Computed values

BCT-ZnO
functional: r2SCAN
remark: doubtful
⟨ε_∞⟩: 4.207
mean long-wavelength refractive index: 2.051
expt.: ZnO (P63mc): refractive index = 2.029 (at 589 nm); ZnO (wurtzite, P63mc): electronic permittivity = 3.72 (low temperature)

CsGaF4 (space group I-4m2)
functional: PBEsol
⟨ε_∞⟩: 2.102
mean long-wavelength refractive index: 1.450
refractive index difference n_e − n_o: 0.010

ZrGeO4 (space group P-4m2)
functional: PBE
remark: doubtful
⟨ε_∞⟩: 6.136
mean long-wavelength refractive index: 2.477

ordered Mg0.25Cd0.75Se (space group Amm2)
functional: PBE
remark: doubtful
⟨ε_∞⟩: 6.866
mean long-wavelength refractive index: 2.620

SrAgSF (space group P4/nmm)
functional: PBEsol
remark: doubtful
⟨ε_∞⟩: 5.344
mean long-wavelength refractive index: 2.312

cubic BaTiO3
functional: PBEsol
⟨ε_∞⟩: 6.788
mean long-wavelength refractive index: 2.606
refractive index difference n_e − n_o: 0.000
expt.: refractive index = 2.42 (cubic, paraelectric phase at the Curie point); BaTiO3 (P4mm): electronic permittivity = 5.76 (square of refractive index); BaTiO3 (tetragonal, P4mm): size of the birefringence = 0.072 (single crystal, at 546.1 nm)

AlCl3 (space group C2/m)
functional: LDA
⟨ε_∞⟩: 3.203
mean long-wavelength refractive index: 1.790
expt.: refractive index = 1.56 (at 589 nm)

columbite-type SnO2
functional: PBE
remark: doubtful
⟨ε_∞⟩: 5.065
mean long-wavelength refractive index: 2.251
expt.: SnO2 (P42/mnm): refractive index = 2 (at 589 nm); SnO2 (rutile, P42/mnm): electronic permittivity = 4 (directional average)

TeSe5 (space group P1), -3% uniaxial strain along [001]
functional: PBEsol
remark: doubtful
⟨ε_∞⟩: 29.63
mean long-wavelength refractive index: 5.443

SrCl2 (space group Pnnm)
functional: PBEsol
⟨ε_∞⟩: 2.656
mean long-wavelength refractive index: 1.630
expt.: SrCl2 (Fm-3m): refractive index = 1.6; SrCl2 (fluorite, Fm-3m): electronic permittivity = 2.72

Mg3ZnSe4 (space group Cmmm)
functional: PBEsol
remark: doubtful
⟨ε_∞⟩: 8.116
mean long-wavelength refractive index: 2.849

dolomite-type MgB2SnO6
functional: LDA
⟨ε_∞⟩: 3.492
mean long-wavelength refractive index: 1.869
refractive index difference n_e − n_o: -0.158

AlN (space group Fm-3m)
functional: r2SCAN
⟨ε_∞⟩: 4.749
mean long-wavelength refractive index: 2.179
refractive index difference n_e − n_o: 0.000
expt.: AlN (P63mc): electronic permittivity = 4.6, refractive index = 2.15 (at 413.3 nm)

TlI (space group F-43m)
functional: PBE
⟨ε_∞⟩: 3.435
mean long-wavelength refractive index: 1.853
refractive index difference n_e − n_o: 0.000
expt.: TlI (Cmcm): electronic permittivity = 7.7 (square of refractive index, labelled sodium D line); TlI (β): refractive index = 2.78 (at 750 nm)

InCl (space group Cmcm), +1.2% uniaxial strain along [010]
functional: PBEsol
remark: doubtful
⟨ε_∞⟩: 7.210
mean long-wavelength refractive index: 2.685

β-Si3N4 (space group P63/m), started as P63/m
functional: LDA
⟨ε_∞⟩: 4.290
expt.: electronic permittivity = 4

AlSb, +2.4% biaxial strain in the (111) plane
functional: PBEsol
remark: doubtful
⟨ε_∞⟩: 12.55
mean long-wavelength refractive index: 3.543
expt.: unstrained AlSb (F-43m): refractive index = 3.2 (298 K); unstrained AlSb (cubic, F-43m): electronic permittivity = 10.24

RbTlBr4 (space group P21/c)
functional: PBEsol
remark: doubtful
⟨ε_∞⟩: 4.855
mean long-wavelength refractive index: 2.203

Cs2O (space group R-3m)
functional: PBE
remark: doubtful
⟨ε_∞⟩: 4.607

wurtzite CdS, +1% uniaxial strain along [11-20]
functional: PBEsol
remark: doubtful
⟨ε_∞⟩: 6.290
mean long-wavelength refractive index: 2.508
expt.: unstrained CdS (P63mc): electronic permittivity = 5.26; unstrained CdS (greenockite, P63mc): refractive index = 2.506 (at 589 nm, anisotropic crystal)

ordered W0.5Mo0.5SSe (space group P-6m2), +1% biaxial strain in the (0001) plane, other dimensions held
functional: PBE+D3(BJ)
remark: doubtful
⟨ε_∞⟩: 13.32

rhombohedral CsGeBr3 (space group R3m), +2% biaxial strain in the (0001) plane
functional: PBE
remark: doubtful
⟨ε_∞⟩: 3.959
mean long-wavelength refractive index: 1.990

Sc2InYN4 (space group Cmmm)
functional: PBE
remark: doubtful
⟨ε_∞⟩: 10.05

LiScSe2 (space group Imma)
functional: PBEsol
remark: doubtful
⟨ε_∞⟩: 9.368
mean long-wavelength refractive index: 3.061